Simulation summary

Task: estimate the DFT (PBE) result for NaLaAl2As2 in Pm.
Answer: D_calc 4.087 g/cm3, average nearest-neighbor distance 2.707 Å, unit-cell parameter a 5.795 Å, cell length b 4.173 Å, lattice parameter c 6.193 Å and interaxial angle β in the conventional cell 97.16 degrees

Task: estimate the DFT (PBEsol) result for Al2BP3 in C2221 (C2 ordered phase).
Answer: D_calc 2.564 g/cm3, average nearest-neighbor distance 2.122 Å, unit-cell parameter a 5.231 Å, cell length b 15.24 Å and lattice parameter c 5.124 Å

Q: What does rev-vdW-DF2 give for B2NAs in P-6m2?
A: The D_calc is 3.142 g/cm3, the average nearest-neighbor distance is 1.763 Å, the unit-cell parameter a is 3.054 Å, the lattice parameter c is 7.233 Å and the mean bond length between the As site and its 3 nearest neighbours is 1.763 Å.

Task: estimate the DFT (r2SCAN) result for Zr3Al3C5 in P63/mmc.
Answer: D_calc 5.132 g/cm3, average nearest-neighbor distance 2.144 Å, unit-cell parameter a 3.348 Å, lattice parameter c 27.64 Å and mean bond length between the Zr site and its 6 nearest neighbours 2.392 Å
As measured, it has a density of 5.02 g/cm³ (ceramic) and a = 3.347, c = 27.642 Å (powder, X-ray diffraction).

Task: estimate the DFT (r2SCAN) result for SnSi11 in C2.
Answer: D_calc 2.801 g/cm3, average nearest-neighbor distance 2.369 Å, unit-cell parameter a 12.35 Å, cell length b 5.530 Å, lattice parameter c 7.821 Å and interaxial angle β in the conventional cell 108.4 degrees

Task: estimate the DFT (PBEsol) result for LiNbO3-type NiTiO3.
Answer: D_calc 5.249 g/cm3, average nearest-neighbor distance 1.896 Å, unit-cell parameter a 4.944 Å, lattice parameter c 13.86 Å and mean bond length between the Ni site and its 6 nearest neighbours 2.025 Å
When NiTiO3 (hexagonal, R-3) is measured, the density is 5 g/cm³ (298 K). When NiTiO3 (R3c) is measured, a = 5.021, c = 13.84 Å (film, high-resolution X-ray diffraction).

Task: estimate the DFT (PBE) result for zincblende InBi (under biaxial strain of -1.6% in the (110) plane).
Answer: D_calc 6.797 g/cm3, average nearest-neighbor distance 2.945 Å, minimum first-shell coordination distance d_min of In 2.945 Å, maximum first-shell bond length around indium 2.959 Å and lattice strain Δd/d0 of the (110) planes 1.464 %

Task: estimate the DFT (PBE) result for ordered Sc0.875Al0.125N in R-3m.
Answer: D_calc 4.223 g/cm3, average nearest-neighbor distance 2.228 Å, unit-cell parameter a 3.162 Å, lattice parameter c 61.80 Å and mean bond length between the Al site and its 6 nearest neighbours 2.147 Å

Q: What does DFT (PBE) give for Ru2NiCu3 in P-3m1?
A: The D_calc is 9.906 g/cm3, the average nearest-neighbor distance is 2.570 Å, the unit-cell parameter a is 2.622 Å, the lattice parameter c is 12.71 Å and the mean bond length between the Ru site and its 12 nearest neighbours is 2.622 Å.

Q: What does DFT (PBE) give for B2 MgAg in Pm-3m (uniaxial strain ∥ [110]: -1.5%)?
A: The D_calc is 5.963 g/cm3, the average nearest-neighbor distance is 2.868 Å, the minimum first-shell coordination distance d_min of Mg is 2.868 Å, the maximum first-shell bond length around magnesium is 2.894 Å and the ⟨ε⊥⟩ is 0.422 %.
As measured, unstrained MgAg (beta', Pm-3m) has a density of 6.05 g/cm³ (single crystal, 250 K).

Q: What does PBE+D3(BJ) give for Au2Ga2SSe3 in P3m1?
A: The D_calc is 7.584 g/cm3, the average nearest-neighbor distance is 2.481 Å, the unit-cell parameter a is 3.612 Å and the lattice parameter c is 15.55 Å.

Q: What does rev-vdW-DF2 give for 1T-CoTe2?
A: The D_calc is 7.767 g/cm3, the average nearest-neighbor distance is 2.546 Å, the unit-cell parameter a is 3.761 Å, the lattice parameter c is 5.483 Å and the minimum Co–neighbor distance d_min is 2.546 Å.
Experimentally, it has a = 3.79, c = 5.41 Å (CdI2 type (C6)). Experimentally, CoTe2 (marcasite, Pnnm) has a density of 8 g/cm³ (from X-ray cell).